| formula | space group | functional | lattice parameter a [Å] | volumetric mass density [g/cm³] | mean NN distance [Å] | minimum pair distance r_min around Pt sites [Å] | measured |
|---|---|---|---|---|---|---|---|
| pyrite-type PtBi2 | #205 | DFT-PBE | 6.832 | 12.77 | 2.823 | 2.823 | a = 6.695 Å (quoted from Wallbaum), density = 13.526 g/cm³ (pyrite, 298 K) |